Formula & Space group & System & measured & Functional & Remark & Result \\
\hline
Ga6AlAs6Sb & No. 8 & +0.8% biaxial strain in the (001) plane & - & PBEsol & - & longest center-to-vertex distance in the Ga coordination polyhedron 2.626 Å; strain along the (001) plane normal -0.610 % \\
Mg2LaTaO6 & No. 148 & +1% biaxial strain in the (0001) plane & - & PBEsol & - & strain along the (0001) plane normal -0.678 % \\
MgZnSSe & No. 156 & - & - & HSE06@PBE & - & calculated min. direct gap 3.042 eV \\
ZrTiNi2Si4 & No. 6 & - & - & rSCAN & - & density of states within about 0.2 eV of the Fermi energy 0.296 states/eV per atom \\
CuMn2AsSe4 & Cm & -2% biaxial strain in the (001) plane & - & PBEsol & - & longest center-to-vertex distance in the Mn coordination polyhedron 2.474 Å; strain along the (001) plane normal 2.354 % \\
CsCl-type ruthenium monosilicide & No. 221 & +3% biaxial strain in the (110) plane & - & PET-MAD-S 1.6 (machine-learned potential) & - & lowest optical phonon frequency at Γ (imaginary shown as negative) 147.7 1/cm \\
GeSi3 & P21/m & - & - & HSE06 & - & calculated band-gap energy 0.88 eV \\
ZrSi5N8 & No. 6 & - & - & PBE & - & unit-cell edge length a 7.830 Å; unit-cell parameter b 3.004 Å; c 7.881 Å; density 3.491 g/cm^3; average nearest-neighbor distance 1.761 Å; angle between the a and c axes of the conventional cell 118.1 deg \\
cubic perovskite BaMoO3 & Pm-3m & - & - & r2SCAN & - & density of states within about 0.2 eV of the Fermi energy 0.399 states/eV per atom \\
CsRbSr2I6 & No. 123 & at 2 GPa & - & PBEsol & - & calculated band-gap energy 3.53 eV \\
sodium hydrogen fluoride & No. 166 & - & volume = 11.98 Å³/atom (diffraction) & SevenNet-l3i5 (machine-learned potential) & - & V/N 12.4 Å^3/atom \\
strontium disilicide & No. 62 & - & SrSi2 (SrSi2 type, P4332): band gap = 0.04 eV (thermal gap from carrier density at 180-300 K, Hall carrier density) & HSE06@PBE & - & calculated band-gap energy 0.99 eV \\
MnPt & P4/mmm & +3% biaxial strain in the (001) plane & unstrained MnPt (P4/mmm): volume = 14.66 Å³/atom (diffraction) & PET-OMat-S (machine-learned potential) & doubtful: it relaxed to a cell whose proportions differ from the given one's by over 8% & V/N 15.3 Å^3/atom \\
MgAl2S4 & Fd-3m & -0.5% biaxial strain in the (001) plane & - & PBEsol & - & E_strain 0.287 meV per atom; mean in-plane stress σ_∥ (positive = tensile) -0.429 GPa \\
L12 NbZn3 & - & - & a = 3.932 Å (Cu3Au type) & PBE & - & density 7.864 g/cm^3; average nearest-neighbor distance 2.784 Å; unit-cell edge length a 3.937 Å; ⟨d_NN⟩ (Nb site, 12-fold coordination) 2.784 Å \\
Ir2CoNi5Si8 & Pm & at 6 GPa & - & PBE & - & density of states within about 0.4 eV of the Fermi energy 0.316 states/eV per atom \\